1. chalcopyrite AgGaSe2 [I-42d]: HSE06 hybrid DFT computed bandgap energy 1.39 eV [experiment: band gap = 1.83 eV]